* corundum-type Mg₄Nb₂O₉: PBE formation energy per atom -2.7 eV per atom; vs measured: formation enthalpy -4424 kJ/mol (powder, DSC heat of reaction of MgO with Nb2O5)
* perovskite KNiF3 in Pm-3m: rVV10 calculated minimum direct energy gap 1.71 eV; vs measured: band gap 6.2 eV (cubic perovskite, approximate value)
* lithium triniobate (LiNb₃O₈) in P2₁/c, no. 14: BLYP static relative permittivity 40; vs measured: static permittivity 34
* rutile tin(IV) oxide in P4₂/mnm, no. 136: PET-OMat (a learned potential that was trained on PBE), at its own relaxed structure and not DFT's mean atomic volume 13 Å^3/atom; vs measured: volume 11.97 Å³/atom (diffraction)
* rock-salt MgS in Fm-3m: MS2 mean atomic volume 17 Å^3/atom; vs measured: volume 17.61 Å³/atom (diffraction)
* manganous sulfate (MnSO₄) in Cmcm, no. 63: revPBE formation energy per atom -1.3 eV per atom; vs measured: formation enthalpy -254.6 kcal/mol (298 K, evaluated from literature data)
* strontium dinitrate (Sr(NO₃)₂) in Pa3̄, no. 205: r2SCAN static relative permittivity 6; vs measured: static permittivity 5.17 (Sr(NO3)2 structure, polycrystal, 298 K)
* strontium lithium aluminum nitride (LiSrAl₃N₄) in P1̄, no. 2, with r2SCAN cell and atomic positions: LAK calculated minimum direct energy gap 3.76 eV
* Zr2Ga in I4/mcm: r²SCANh formation energy per atom -0.5 eV per atom; vs measured: formation enthalpy -160.2 kJ/mol (powder, high-temperature direct synthesis calorimetry)
* hydroxyl topaz (Al₂SiO₄(OH)₂) in Pnma, no. 62: r2SCAN calculated minimum direct energy gap 6.36 eV
* rock-salt strontium monosulfide: rVV10 (remark: without LO-TO splitting) highest phonon wavenumber at q = 0 (without LO–TO splitting) 183 cm^-1; vs measured: zone-centre TO phonon 194 cm⁻¹ (NaCl type)
* galena (PbS) in Fm-3m: AM05 shear modulus (isotropic average) 32.7 GPa, effective isotropic Young modulus Y 82.6 GPa, effective isotropic Poisson ratio 0.263, C11 142 GPa, C12 15.8 GPa, C13 15.8 GPa; vs measured: shear modulus 31.9 GPa (galena, 298 K, isotropic average), Young's modulus 83.3 GPa (galena, isotropic mean value for mineral), Poisson's ratio 0.27 (cubic, polycrystal, 293 K), C11 127 GPa (rock salt, 300 K), C12 29.8 GPa (300 K)
* dhcp lanthanum metal: rVV10 bulk modulus 28 GPa; vs measured: bulk modulus 24 GPa (dhcp)
* monoclinic B2S3 in P21/c: HSE06 a-axis lattice constant 4.740 Å, b lattice parameter 10.892 Å, unit-cell edge length c 19.351 Å, β angle 92.08 °
* spinel manganese thiochromite: rev-vdW-DF2 calculated minimum direct energy gap 0.19 eV
* NdTe2 in P4/nmm: HSE06, corrected for spin-orbit coupling formation energy per atom -1.5 eV per atom